Benchmark for KNa4GeAs3 (Pnma)

Volume
- calculated, r2SCAN+rVV10: 25.77 Å³/atom
- experiment: 26.69 Å³/atom (diffraction)